Computed values

Task: estimate the DFT (r2SCAN) result for MgCa2BaSi2O8 (P-3, No. 147).
Answer: lattice thermal conductivity along a at 300 K by the Boltzmann equation in r2SCAN 3.19 W/(m K), lattice thermal conductivity along b at 300 K by the Boltzmann equation in r2SCAN 3.19 W/(m K), lattice thermal conductivity along c at 300 K by the Boltzmann equation in r2SCAN 3.81 W/(m K), free path beyond which half of the heat is carried at 300 K by the Boltzmann equation in r2SCAN 12.2 nm, mean lattice thermal conductivity with one isotope of each element at 300 K by the Boltzmann equation in r2SCAN 3.42 W/(m K) and share of the heat-carrying phonons' scattering that is by four-phonon collisions at 300 K by the Boltzmann equation in r2SCAN 12.5 %

In the lab, Ca2ZnN2 (I4/mmm) shows a volume of 16.26 Å³/atom (diffraction).
Q: What does hybrid DFT (HSE06) give for Ca2ZnN2 (I4/mmm)?
A: The volume is 16.1 Å³/atom.

Task: estimate the HSEsol result for MgSr2P2 (Cmc21, No. 36).
Answer: net moment 0.00 μB/atom

Q: What does r2SCAN+rVV10 give for Co2KN2 (I4/mcm, No. 140)?
A: The energy of formation is -0.04 eV/atom.

Q: What does r2SCAN with the coupling to phonons give for BeNb3C (Cmcm, No. 63)?
A: The Sommerfeld coefficient γ in r2SCAN, with any correction for spin-orbit coupling is 7.24 mJ/(mol K²).

Q: What does r2SCAN+rVV10 give for ScYSb (P4/nmm, No. 129)?
A: The density is 5.56 g/cm³, the energy above competing phases is -51 meV/atom, the cohesive energy is 4.81 eV/atom and the states at Fermi level is 0.63 per eV per atom.

Q: What does DFT (r2SCAN) give for the (11-1) surface of Ca2ScTaO6 (P21/c)?
A: The surface energy is 1.39 J/m2.

Q: What does Boltzmann equation in r2SCAN+rVV10 give for Zn2SiSe4 (I-4, No. 82) (temperature: 300)?
A: The mean lattice thermal conductivity at 300 K by the Boltzmann equation in r2SCAN is 7.41 W/(m K), the lattice thermal conductivity in its worst direction at 300 K by the Boltzmann equation in r2SCAN is 6.32 W/(m K), the ratio of the best direction's lattice thermal conductivity to the worst's at 300 K by the Boltzmann equation in r2SCAN is 1.26, the mean width of the phonons, as a share of their frequency, at 300 K by the Boltzmann equation in r2SCAN is 0.83 % and the share of the lattice thermal conductivity that is tunnelling between modes at 300 K by the Boltzmann equation in r2SCAN is 0.88 %.